DFT results

MoRuN (space group I-4m2); MACE-MPA-0 (machine-learned potential); mean atomic volume: 11.7 Å³ per atom
epsilon-FeSi-type NiSi; GGA-PBEsol; mean atomic volume: 11.2 Å³ per atom; vs lab value: NiSi (Pnma): volume = 12.15 Å³/atom (diffraction)
CdI2-type HfSe2; PET-MAD-S 1.6+D3(BJ) (machine-learned potential); mean atomic volume: 25.1 Å³ per atom
Pb3HfZrSnO9 (space group P3m1); GGA-PBEsol; mean atomic volume: 14.1 Å³ per atom
tetragonal Ti4CN3 (space group P4/mmm), +1% [001] uniaxial strain; PET-OMAD-S (machine-learned potential); mean atomic volume: 9.5 Å³ per atom
Ti3MoAl8 (space group Amm2); EAM (force field); mean atomic volume: 17.1 Å³ per atom
tetragonal ordered In0.75Ga0.25Te (space group I422), (110) in-plane biaxial strain of +1.5%; r²SCAN; mean atomic volume: 32.9 Å³ per atom
rhombohedral RbLuAsI (space group R3m), P = 2 GPa; GGA-PBEsol; mean atomic volume: 30.9 Å³ per atom
Ti4Cu5Ni (space group P4/mmm); GGA-PBE; mean atomic volume: 14.0 Å³ per atom
orthorhombic RuCoNiSi6 (ruthenium cobalt nickel silicide) (space group Imm2); MACE-MPA-0 (machine-learned potential); mean atomic volume: 13.9 Å³ per atom
Ga2SeS (space group R3m); DFT-LDA; mean atomic volume: 22.2 Å³ per atom
GeBiSbSe4 (space group I-4m2); GGA-PBEsol; mean atomic volume: 26.0 Å³ per atom
orthorhombic intermetallic PtRu2GaAl2 (space group Cmmm), P = 2.5 GPa; GGA-PBE; mean atomic volume: 13.8 Å³ per atom
monoclinic Sr6Cr5O15 (strontium chromium oxide) (space group C2); PBE+U; mean atomic volume: 13.6 Å³ per atom
orthorhombic ordered W0.5Mo0.5O3 (space group Imma); rev-vdW-DF2; mean atomic volume: 14.1 Å³ per atom
MnNiO2 (space group P4/mmm); GGA-PBE; mean atomic volume: 10.0 Å³ per atom
trigonal B2NP (space group P3m1); r²SCAN; mean atomic volume: 8.8 Å³ per atom
monoclinic GeSi2N4 (space group Pm); GGA-PBEsol; mean atomic volume: 11.1 Å³ per atom
cubic intermetallic AgCu2In (space group F-43m); GGA-PBE; mean atomic volume: 16.0 Å³ per atom
wurtzite AlN (space group P63mc), -1.2% [0001] uniaxial strain; PBE+D3(BJ); mean atomic volume: 10.4 Å³ per atom; vs lab value: unstrained AlN (P63mc): volume = 10.43 Å³/atom (diffraction)
MgHg3S2Te2 (space group P3m1); PBE+D3(BJ); mean atomic volume: 29.6 Å³ per atom
C16 Zr2Fe, +1.5% [100] uniaxial strain; PET-OMat-S (machine-learned potential); mean atomic volume: 18.8 Å³ per atom; vs lab value: unstrained Zr2Fe (I4/mcm): volume = 19.01 Å³/atom (diffraction)
orthorhombic InBAsSb (space group Pmm2); GGA-PBEsol; mean atomic volume: 22.3 Å³ per atom
hexagonal ZrCl3 (zirconium chloride) (space group P63/mcm); r2SCAN+D3(BJ); mean atomic volume: 26.2 Å³ per atom; vs lab value: ZrCl3 (C2/m): volume = 40.84 Å³/atom (diffraction)